Simulation summary

r2SCANh gives SrLa₂Re₄O₁₂ in Pm, No. 6 a ρ_calc of 8.88 g/cc and an energy relative to competing phases of 95 meV per atom.
In the lab, TiS (hexagonal, P63/mmc) shows a density of 4.46 g/cm³ (theoretical density). DFT-r2SCAN gives TiS in P6̄m2, No. 187 a ρ_calc of 4.47 g/cc, an energy relative to competing phases of -124 meV per atom, a cohesion energy of 5.47 eV per atom and a DOS(EF) of 0.15 per eV per atom.
r2SCAN+rVV10 predicts that CuTiTeO₅ in P2₁2₁2₁, No. 19 has a ρ_calc of 5.54 g/cc, an energy relative to competing phases of 25 meV per atom and a cohesion energy of 5.10 eV per atom.
vdW-DF3-opt2 gives LiSr2BiTe in P4/nmm a V/N of 32.0 Å³ per atom.
DFT-r2SCAN predicts that Rh₇IrAl₈ in P4/mmm, No. 123 has a magnetic moment per atom of 0.00 Bohr magnetons per atom.
DFT-r2SCAN gives GeReS₃ in P2₁/c, No. 14 a calculated Eg (direct) of 1.03 eV and a calculated Eg (with SOC) of 0.90 eV.
DFT-r2SCAN predicts that Sr₉LaNi₅O₂₀ in I4, No. 79 has a ρ_calc of 5.76 g/cc, an energy relative to competing phases of 27 meV per atom, a cohesion energy of 5.16 eV per atom and a DOS(EF) of 0.24 per eV per atom.
As measured, BaI2 (Pnma) has a volume of 42.18 Å³/atom (diffraction). DFT-r2SCAN gives BaI₂ in P4₂/mnm, No. 136 a V/N of 57.0 Å³ per atom.
r2SCAN+rVV10 predicts that BiSi₂Se₆ in C2, No. 5 has a V/N of 28.7 Å³ per atom.
r2SCAN+U gives the (130) surface of MnFe2O4 in Cmcm an E_vac − E_VBM of 4.80 eV.
DFT-PBEsol predicts that CsRbTe in P-62m has a magnetic moment per atom of 0.00 Bohr magnetons per atom.
DFT-r2SCAN gives SrMo2O5 in Cm a calculated electronic band gap of 0.00 eV.